| Crystal | Symmetry | System | expt. | Functional | Remark | Result |
|---|---|---|---|---|---|---|
| Ag2SnSTe2 | P3m1, trigonal | constrained to the In2SnSTe2 lattice | - | PBEsol | - | calculated E_gap 0.00 eV |
| RbLi3Ta4O12 | Im-3 | - | - | DD-r2SCANH | - | calculated E_gap 4.81 eV |
| ordered Al0.5Ga0.5Te | Cm, monoclinic | +3% equibiaxial strain in (001) | - | HSE06+D3 | - | cell length a 7.297 Å; b-axis length 12.64 Å; c-axis lattice parameter 8.842 Å; density ρ 4.473 g cm⁻³; nearest-neighbor distance averaged over all atoms 2.579 Å; shortest Ga–X distance (X in the first shell) 2.478 Å |
| Ta2W5 | R-3m, rhombohedral | - | - | PBEsol | - | incompressibility 289 GPa |
| TiNi4 | R-3m, rhombohedral | - | - | r2SCAN | - | E_form 0.04 eV atom⁻¹ |
| RbGeBiI6 | P312, trigonal | - | - | PET-OMat-S+D3(BJ) (machine-learned potential) | - | volume 45.0 Å³/atom |
| MoCr2Ge | Ama2, orthorhombic | - | - | MS2 | - | DOS within ~0.2 eV of E_F 0.669 states/eV per atom |
| FeZn | P4/mmm | - | - | r2SCAN | - | net magnetization 1.27 μB/atom |
| MnNi5 | P-62m | -0.75% biaxial strain in the (0001) plane | - | MACE-MPA-0 (machine-learned potential) | - | strain energy E_s 1.440 meV atom⁻¹; average in-plane normal stress (+ tensile, − compressive) -2.811 GPa |
| monteponite (CdO) | - | - | - | WC | - | DOS within ~0.2 eV of E_F 0.236 states/eV per atom; average Fermi velocity 2.339 10⁵ m/s |
| Y4BiTe3 | Fmmm, orthorhombic | - | - | EV93 | - | DOS within ~0.4 eV of E_F 0.532 states/eV per atom |
| Y2ScInO6 | R-3 | - | - | SevenNet-l3i5+D3(BJ) (machine-learned potential) | - | second-order elastic constant C44 49.14 GPa; ν (Hill average) 0.289; longitudinal wave speed c_L in a polycrystal 6.230 km s⁻¹; transverse acoustic velocity v_T in polycrystalline form 3.392 km s⁻¹; elastic-constant Debye temperature T_D 471.6 K |
| C4H4GaI3N2 | P-1, triclinic | +1.6% equibiaxial strain in (001) | - | r2SCAN+D3(BJ) | - | strain energy E_s 0.474 meV atom⁻¹; average in-plane normal stress (+ tensile, − compressive) 0.214 GPa |
| SrAg2SnS3Se | P21, monoclinic | - | - | mBJ | - | calculated E_gap 0.92 eV |
| SrLi2Pd | Cmcm, orthorhombic | - | - | PBEsol | - | incompressibility 28 GPa |
| W2Cu5Pt7Au2 | I-42m, tetragonal | - | - | EAM (force field) | - | second-order elastic constant C44 86.85 GPa; ν (Hill average) 0.383; longitudinal wave speed c_L in a polycrystal 4.017 km s⁻¹; transverse acoustic velocity v_T in polycrystalline form 1.748 km s⁻¹; elastic-constant Debye temperature T_D 242.0 K |
| Rb2NaCoH6 | P-3m1, trigonal | - | - | PBEsol | - | incompressibility 14 GPa |
| TaCu4Al3 | P4/mmm, tetragonal | - | - | PET-OMat-S (machine-learned potential) | - | second-order elastic constant C44 96.36 GPa; ν (Hill average) 0.341; longitudinal wave speed c_L in a polycrystal 5.070 km s⁻¹; transverse acoustic velocity v_T in polycrystalline form 2.494 km s⁻¹; elastic-constant Debye temperature T_D 349.5 K |
| ZnTe | P6422, hexagonal | - | ZnTe (phase not stated): hole mass 0.6 m_e (weighted average) | PBEsol | - | reciprocal of the direction-averaged inverse hole effective mass 0.103 m0 |
| SnSb6Te10 | R-3m, rhombohedral | - | - | rVV10 | doubtful: the gap is so narrow that the bands may be crossed or inverted | calculated E_gap 0.02 eV |
| Ni2AuSn4 | R-3m | +3.6% biaxial strain in the (11-20) plane | - | PBEsol+DMFT | - | max. long-lived d moment (PM state) 0.044 μ_B; largest instantaneous d-shell magnetic moment 0.962 μ_B; m*/m_band 1.131 |
| Zn6STe5 | C2/m, monoclinic | - | - | PBEsol | - | E_form -0.20 eV atom⁻¹ |
| MnFe2Ni | P4/mmm, tetragonal | -1.6% equibiaxial strain in (001) | - | r2SCAN | doubtful | strain energy E_s 3.224 meV atom⁻¹; average in-plane normal stress (+ tensile, − compressive) -2.759 GPa |
| Nb2O5 | Pmma, orthorhombic | - | Nb2O5 (C2/c): volume 11.91 Å³/atom (diffraction) | PBEsol | - | volume 12.4 Å³/atom |